crystal  symmetry  functional  remark  enthalpy of formation [eV/atom]  expt.
LiSnS₂  R3̄m  r²SCAN  -  -0.84  -
Ba2CaZn11  Immm  SevenNet-0 (machine-learned potential)  -  -0.21  -
TiNiSb  F4̄3m  vdW-DF-C09  doubtful: it includes the strain energy of another functional's geometry  -0.44  -
Ta₅Nb₃Ru  Imm2  GGA-PBEsol  -  -0.12  -
BaY₂S₃  P3̄m1  r²SCAN  -  -2.33  -
MnRuCoSn  F-43m  N12  doubtful: it includes the strain energy of another functional's geometry  -0.18  -
KNaTl₂Cl₈  I4̄  PET-OMAD-S (machine-learned potential)  -  -1.12  -
sodium bismuthide  P3̄c1  SCAN+rVV10  doubtful: it includes the strain energy of another functional's geometry  -0.45  Na3Bi (P63/mmc): formation enthalpy -180 kJ/mol (powder, experimental enthalpy quoted from thermochemical tables)